Calculated properties

| Compound | Space group | Case | Method | Remark | Result | experiment |
|---|---|---|---|---|---|---|
| Cs3TlF4 | R3m | -1% biaxial strain in the (0001) plane | DFT (PBEsol) | - | strain energy 0.515 meV per atom; mean in-plane stress σ∥ (positive = tensile) -0.323 GPa | - |
| Ba₂Bi₂O₂Te₃ | No. 12 | - | HSE06 hybrid DFT | - | average distance between Te and its 2 nearest neighbours 3.124 Å | - |
| AuPdIn₂ | No. 6 | - | DFT (PBEsol) | doubtful: it relaxed to a cell whose proportions differ from the given one's by over 8% | polycrystalline Poisson's ratio ν (Hill average) 0.392; longitudinal acoustic velocity (polycrystalline average) 3.392 km s⁻¹; transverse sound velocity vt of the polycrystalline aggregate 1.430 km s⁻¹; Debye temperature from elastic constants 180.1 K | - |
| RbNa₂BiBr₆ | No. 146 | - | TASK | - | hole conductivity effective mass (directional harmonic mean) 3.934 m0 | - |
| Na₂HgSe₂ | No. 139 | - | r2SCAN+D3(BJ) | - | mean high-frequency relative permittivity 4.215; n_avg (long-wavelength limit, mean over directions) 2.053 | - |
| SnHg₂MgTe₄ | No. 82 | - | DFT (PBEsol) | - | lowest zone-center optical phonon frequency (negative if imaginary) 17.83 1/cm | - |
| SrTe | P63/mmc | +2.4% uniaxial strain along [11-20] | evGW0@r2SCAN | - | calculated electronic band gap 3.19 eV | unstrained SrTe (Fm-3m): smallest direct gap = 3.6 eV (optical spectroscopy) |
| MgBr₂ | No. 186 | fixed MgCl₂ cell | r2SCANh | - | calculated electronic band gap 6.35 eV | unstrained MgBr2 (P-3m1): band gap = 8.2 eV |
| ordered In₀.₇₅Ga₀.₁₂₅Al₀.₁₂₅As | No. 160 | - | r2SCAN meta-GGA | - | calculated electronic band gap 0.19 eV | - |
| ordered Mg₀.₄Cd₀.₄Zn₀.₂S | No. 44 | - | M06-SX | - | calculated Eg (direct) 3.191 eV | - |
| SrIrGe₃ | No. 42 | - | SOGGA11 | - | density of electronic states g(E) within roughly 0.4 eV on either side of the Fermi level 0.385 states/eV per atom | - |
| Ti₆CN₅ | No. 162 | - | HSE06 hybrid DFT | - | cell volume per atom 9.4 A^3/atom | - |